Computed values

## Zn₅S₃SeTe [Imm2]
PBEsol results
cell length a: 3.938 Å
cell parameter along the b axis: 3.938 Å
c-axis lattice parameter: 27.57 Å
density: 4.891 g/cm³
mean NN distance: 2.384 Å

## Pb₃SnTi₂O₉ [Cmmm], pressure: 3 GPa
r2SCAN results
cell length a: 5.611 Å
cell parameter along the b axis: 16.82 Å
c-axis lattice parameter: 3.976 Å
density: 8.674 g/cm³
mean NN distance: 2.093 Å
smallest first-neighbour distance of tin: 1.988 Å

## alpha-Mg₃Bi₂ [P3̄m1]
r2SCAN results
cell length a: 4.665 Å
c-axis lattice parameter: 7.406 Å
density: 5.841 g/cm³
mean NN distance: 2.957 Å
expt.: a = 4.67, c = 7.4 Å (anti-La2O3 type (D5_2)), density 5.94 g/cm³ (hexagonal)

## hexagonal BN, +1% isotropic strain within the (0001) plane
r2SCAN+rVV10 results
cell length a: 2.526 Å
c-axis lattice parameter: 6.545 Å
density: 2.278 g/cm³
mean NN distance: 1.459 Å
smallest first-neighbour distance of boron: 1.459 Å
maximum first-shell B–neighbour separation r_max: 1.459 Å
expt.: unstrained BN (hexagonal (h-BN), P63/mmc): a = 2.504, c = 6.661 Å; unstrained BN (hexagonal, P63/mmc): density 2.3 g/cm³

## ordered InAs₀.₄Sb₀.₆ [I4̄m2]
PBE results
cell length a: 4.574 Å
c-axis lattice parameter: 32.18 Å
density: 5.371 g/cm³
mean NN distance: 2.774 Å

## CaBe₂As₂ [P3̄m1]
r2SCAN results
cell length a: 3.879 Å
c-axis lattice parameter: 6.798 Å
density: 3.898 g/cm³
mean NN distance: 2.452 Å
expt.: a = 3.876 Å (Guinier powder X-ray diffraction)

## ordered W₀.₅Mo₀.₅S₂, sheet, uniaxially strained in-plane by +1%, normal to a shortest lattice vector
PBEsol results
cell length a: 3.137 Å
cell parameter along the b axis: 5.500 Å
mean NN distance: 2.395 Å
z_max − z_min of the atomic positions: 3.117 Å
smallest first-neighbour distance of molybdenum: 2.393 Å
maximum first-shell Mo–neighbour separation r_max: 2.407 Å

## HfNiGeSi [Pm], -1.2% isotropic strain within the (001) plane
PBE results
cell length a: 6.054 Å
cell parameter along the b axis: 3.031 Å
c-axis lattice parameter: 6.815 Å
density: 8.974 g/cm³
mean NN distance: 2.463 Å
smallest first-neighbour distance of silicon: 2.303 Å

## WMoTe4 [Cm]
rev-vdW-DF2 results
cell length a: 14.28 Å
cell parameter along the b axis: 3.542 Å
c-axis lattice parameter: 6.135 Å
density: 8.548 g/cm³
mean NN distance: 2.733 Å
conventional unit cell angle β: 98.25 deg

## ZrPtSi₂ [Pmn2₁], +2.4% isotropic strain within the (001) plane
PBEsol results
cell length a: 4.163 Å
cell parameter along the b axis: 5.886 Å
c-axis lattice parameter: 5.186 Å
density: 8.951 g/cm³
mean NN distance: 2.600 Å
smallest first-neighbour distance of silicon: 2.561 Å

## ordered Cd₀.₅Zn₀.₅F₂ [I4₁/amd]
PBE results
cell length a: 5.310 Å
c-axis lattice parameter: 10.52 Å
density: 5.682 g/cm³
mean NN distance: 2.259 Å

## FeTe [Cmme], +2.4% isotropic strain within the (001) plane
rev-vdW-DF2 results
cell length a: 5.310 Å
cell parameter along the b axis: 5.492 Å
c-axis lattice parameter: 6.171 Å
density: 6.771 g/cm³
mean NN distance: 2.539 Å
smallest first-neighbour distance of tellurium: 2.539 Å
expt.: unstrained FeTe (tetragonal, P4/nmm): density 6.8 g/cm³ (298 K)